crystal & space group & system & functional & work function [eV] & measured \\
\hline
sodium iron arsenide & P4/nmm, tetragonal & (100) slab, 5.9 Å thick film & DFT (PBE) & 3.22 & NaFeAs (P4/nmm): work function 2.45 eV (on the (001) face, by laser photoemission, on a cleaved crystal) \\